Simulation summary

MACE-MPA-0 (machine-learned potential) gives ZnHgSSe (Cc) a B$_{0}$ of 52 GPa.
rev-vdW-DF2 gives GaBNAs (P$\bar{6}$m2) a B$_{0}$ of 69 GPa.
When NbVMo (alloy, Im-3m) is measured, the bulk modulus is 223.1 GPa (from elastic constants measured by in-situ neutron diffraction). SevenNet-l3i5 (machine-learned potential) gives NbVMo (P3m1) a B$_{0}$ of 208 GPa.
GGA-PBEsol predicts that Ca$_{2}$RhN$_{2}$ (I4/mmm) has a B$_{0}$ of 93 GPa.
r²SCAN gives TlAlNAs (R3m) a B$_{0}$ of 57 GPa.
GGA-PBEsol gives Ga$_{4}$BSb$_{5}$ (Imm2) a B$_{0}$ of 58 GPa.
GGA-PBEsol predicts that AgAlSnTe$_{4}$ (I$\bar{4}$) has a B$_{0}$ of 28 GPa.
PET-OMAD-S+D3(BJ) (machine-learned potential) gives ZnCdHg$_{2}$Te$_{4}$ (P$\bar{4}$2m) a B$_{0}$ of 47 GPa.
GGA-PBEsol predicts that InAlB$_{2}$N$_{4}$ (Pm) has a B$_{0}$ of 237 GPa.
SevenNet-0 (machine-learned potential) predicts that Lu2IrNi3 (R-3m) has a B$_{0}$ of 135 GPa.
GGA-PBEsol gives SrTiF$_{6}$ (R$\bar{3}$) a B$_{0}$ of 51 GPa.
PET-OMat-S (machine-learned potential) predicts that Pt$_{10}$PdAu (C2/m) has a B$_{0}$ of 230 GPa.